{"formula": "PdGe", "sg": "P2₁3", "case": "at 15 GPa", "xc": "vdW-DF3-opt2", "electronic DOS in a window of about ±0.2 eV centered on the Fermi energy [states/eV per atom]": 0.317}
{"formula": "PtTe", "sg": "Cmcm", "xc": "hybrid DFT (HSE06)", "calculated electronic band gap [eV]": 0.00, "expt.": "PtTe (R-3m): band gap = 0 eV (a metal, no gap)"}
{"formula": "SnIrNb", "sg": "F-43m", "xc": "hybrid DFT (HSE06)", "calculated electronic band gap [eV]": 1.33}
{"formula": "Al₃Ni₂", "sg": "I4/mmm", "xc": "rSCAN", "electronic DOS in a window of about ±0.2 eV centered on the Fermi energy [states/eV per atom]": 0.248}
{"formula": "CdSr₄O₅", "sg": "I4/mmm", "xc": "MGGAC", "conduction-band effective mass [m_0]": 0.50}
{"formula": "AlLiO₂", "sg": "I-42d", "xc": "RPA@r2SCAN", "ΔHf [eV/atom]": -3.01, "expt.": "AlLiO2 (phase not stated): formation enthalpy = -1190 kJ/mol, or -3.083 eV/atom (298 K)"}
{"formula": "Ca₂TeCl₂", "sg": "P-3m1", "xc": "DFT (r2SCAN)", "remark": "without LO-TO splitting", "highest phonon wavenumber at q = 0 (without LO–TO splitting) [cm^-1]": 232}
{"formula": "AlGaHf₄N₂", "sg": "P-6m2", "case": "with the lattice vectors of Ti₄GaAlN₂", "xc": "hybrid DFT (HSE06)", "calculated electronic band gap [eV]": 0.00}